DFT results

r²SCAN+rVV10 gives HgS (mercury sulfide) (Cmcm, no. 63) a near-Fermi-level density of states (DOS, window half-width ≈ 0.2 eV) of 0.311 states/eV per atom and an average v_F of 6.773 10⁵ m/s.

GGA-PBEsol predicts that PbGe₉ (lead germanide) (Imm2, no. 44) has a near-Fermi-level density of states (DOS, window half-width ≈ 0.2 eV) of 0.080 states/eV per atom.

r²SCAN predicts that Ti₄CrFe₂Ir intermetallic (R3m, no. 160) has a near-Fermi-level density of states (DOS, window half-width ≈ 0.2 eV) of 0.535 states/eV per atom, a spin polarisation near the Fermi level of -67.54 % and a maximum local spin moment of 1.066 μ_B.

LDA gives TiPtPd₂Si₄ (titanium platinum palladium silicide) (Pm, no. 6) (at 10 GPa) a near-Fermi-level density of states (DOS, window half-width ≈ 0.2 eV) of 0.420 states/eV per atom.

PW91 predicts that Bi2MnFeO6 (P4/mmm) (at 16 GPa) has a near-Fermi-level density of states (DOS, window half-width ≈ 0.2 eV) of 0.336 states/eV per atom, a spin polarisation near the Fermi level of -43.31 % and a maximum local spin moment of 3.085 μ_B.

GGA-PBE gives Mg4ReN4 (P-43m) (+3% biaxial strain in the (001) plane) a near-Fermi-level density of states (DOS, window half-width ≈ 0.2 eV) of 0.442 states/eV per atom, a spin polarisation near the Fermi level of 36.40 % and a maximum local spin moment of 1.454 μ_B.

PW91 predicts that PbFeO₃ (lead iron oxide) (Pm3̄m, no. 221) has a near-Fermi-level density of states (DOS, window half-width ≈ 0.2 eV) of 0.271 states/eV per atom, a spin polarisation near the Fermi level of -6.48 % and a maximum local spin moment of 2.844 μ_B. As measured, PbFeO3 (charge-ordered orthorhombic perovskite superstructure, Cmcm) has an ordered moment of 3.8 μB (for Fe, 2 K, neutron powder diffraction).

revTPSS predicts that CrNbCN (R3m, no. 160) has a near-Fermi-level density of states (DOS, window half-width ≈ 0.2 eV) of 0.263 states/eV per atom, an average v_F of 4.616 10⁵ m/s, a spin polarisation near the Fermi level of -37.03 % and a maximum local spin moment of 2.098 μ_B.

revPBE gives fluorite-type CoSi2 (Fm-3m) (-0.5% biaxial strain in the (001) plane) a near-Fermi-level density of states (DOS, window half-width ≈ 0.2 eV) of 0.352 states/eV per atom, an average v_F of 7.361 10⁵ m/s, a strain energy E_s of 0.411 meV atom⁻¹ and an average in-plane stress (tensile positive) of -1.016 GPa.

GGA-PBE predicts that Sr₂PNbO₆ (P4/mmm, no. 123) has a near-Fermi-level density of states (DOS, window half-width ≈ 0.2 eV) of 0.093 states/eV per atom.

LDA gives Ni₄AgCuSn₂ intermetallic (R3̄m, no. 166) (+0.8% biaxial strain in the (0001) plane) a near-Fermi-level density of states (DOS, window half-width ≈ 0.2 eV) of 0.582 states/eV per atom.

GGA-PBE predicts that ordered Ta₀.₂₅Nb₀.₇₅N (R3̄m, no. 166) (at 4.5 GPa) has a near-Fermi-level density of states (DOS, window half-width ≈ 0.2 eV) of 0.433 states/eV per atom.

r²SCAN+rVV10 predicts that TiPtSe₂Te₂ (P3̄m1, no. 164) (at 2 GPa) has a near-Fermi-level density of states (DOS, window half-width ≈ 0.2 eV) of 0.474 states/eV per atom, a spin polarisation near the Fermi level of 61.51 % and a maximum local spin moment of 0.341 μ_B.

LDA gives PbGe2C (P3m1) (at 0.5 GPa) a near-Fermi-level density of states (DOS, window half-width ≈ 0.2 eV) of 0.464 states/eV per atom.

WC gives Ti₃S₂ (titanium sulfide) (R32, no. 155) (remark: doubtful) a near-Fermi-level density of states (DOS, window half-width ≈ 0.2 eV) of 0.569 states/eV per atom.

MS2 predicts that ordered ScAl₀.₅Ga₀.₅As₂ (P4/mmm, no. 123) has a near-Fermi-level density of states (DOS, window half-width ≈ 0.2 eV) of 0.322 states/eV per atom.

AM05 gives Pt₂NiPdGe₂Si₂ (Pm, no. 6) (+6.75% shear strain between [100] and [001]) a near-Fermi-level density of states (DOS, window half-width ≈ 0.2 eV) of 0.296 states/eV per atom.

WC predicts that FeCoB₂ (iron cobalt boride) (Amm2, no. 38) (+2% uniaxial strain along [100]) has a near-Fermi-level density of states (DOS, window half-width ≈ 0.2 eV) of 0.661 states/eV per atom, an average v_F of 1.934 10⁵ m/s, a spin polarisation near the Fermi level of -27.99 % and a maximum local spin moment of 0.854 μ_B.

LDA gives PtGeSeTe (P4/mmm, no. 123) a near-Fermi-level density of states (DOS, window half-width ≈ 0.2 eV) of 0.379 states/eV per atom and an average v_F of 9.927 10⁵ m/s.

PBE+rVV10L predicts that Sc₂AlBi₃ intermetallic (P6̄m2, no. 187) has a near-Fermi-level density of states (DOS, window half-width ≈ 0.2 eV) of 0.363 states/eV per atom.

r²SCAN predicts that γ-TiCu has a near-Fermi-level density of states (DOS, window half-width ≈ 0.2 eV) of 0.580 states/eV per atom and an average v_F of 3.894 10⁵ m/s.

PW91 gives EuCdZnP₂ (europium cadmium zinc phosphide) (P3m1, no. 156) (-1.5% biaxial strain in the (11-20) plane) (remark: doubtful) a near-Fermi-level density of states (DOS, window half-width ≈ 0.2 eV) of 0.269 states/eV per atom and a spin polarisation near the Fermi level of 85.72 %.

r²SCAN gives NaNiO₂ (sodium nickel oxide) (P6₃/mmc, no. 194) a near-Fermi-level density of states (DOS, window half-width ≈ 0.2 eV) of 0.409 states/eV per atom, a spin polarisation near the Fermi level of 100 % and a maximum local spin moment of 0.925 μ_B. Experiment gives NaNiO2 (monoclinic Jahn-Teller distorted layered structure, C2/m) an ordered moment of 1 μB (powder, for Ni, neutron diffraction).

GGA-PBEsol gives SnSi₂Ge₃ (P3m1, no. 156) (+1% biaxial strain in the (0001) plane) a near-Fermi-level density of states (DOS, window half-width ≈ 0.2 eV) of 0.044 states/eV per atom, a strain energy E_s of 2.116 meV atom⁻¹ and an average in-plane stress (tensile positive) of 1.502 GPa.

LDA gives LaAg₃Si₂ (lanthanum silver silicide) (P6/mmm, no. 191) a near-Fermi-level density of states (DOS, window half-width ≈ 0.2 eV) of 0.448 states/eV per atom.

AM05 gives HfNiGeSi (Pmn21) (+2.4% biaxial strain in the (010) plane, other dimensions held) a near-Fermi-level density of states (DOS, window half-width ≈ 0.2 eV) of 0.389 states/eV per atom.

optB88-vdW predicts that MoReS₄ (molybdenum rhenium sulfide) (P6̄m2, no. 187) (at 2 GPa) has a near-Fermi-level density of states (DOS, window half-width ≈ 0.2 eV) of 0.522 states/eV per atom.

r²SCAN predicts that B2 ZrPd has a near-Fermi-level density of states (DOS, window half-width ≈ 0.2 eV) of 1.085 states/eV per atom and an average v_F of 5.100 10⁵ m/s.

GGA-PBEsol predicts that A15 Cr₃Ir (remark: doubtful) has a near-Fermi-level density of states (DOS, window half-width ≈ 0.2 eV) of 1.523 states/eV per atom.

GGA-PBEsol predicts that SrPd₂Ge₂ (strontium palladium germanide) (I4/mmm, no. 139) has a near-Fermi-level density of states (DOS, window half-width ≈ 0.2 eV) of 0.557 states/eV per atom, a direction-averaged Drude plasma frequency of 5.345 eV, a Drude ħω_p (ab-plane component) of 5.228 eV, an intraband plasma energy for polarisation parallel to the c axis of 5.571 eV, a direction-averaged ρλ of 11.13 10⁻¹⁶ Ω m² and a basal-plane ρλ of 10.85 10⁻¹⁶ Ω m².

PBE+D3(BJ) gives TaWS₂Se₂ (P3m1, no. 156) (-3% biaxial strain in the (0001) plane) a near-Fermi-level density of states (DOS, window half-width ≈ 0.2 eV) of 0.456 states/eV per atom, a strain energy E_s of 29.25 meV atom⁻¹ and an average in-plane stress (tensile positive) of -8.295 GPa.

revPBE gives TiSi (titanium silicide) (Cmmm, no. 65) (-1% uniaxial strain along [001]) a near-Fermi-level density of states (DOS, window half-width ≈ 0.2 eV) of 0.574 states/eV per atom and an average v_F of 4.667 10⁵ m/s.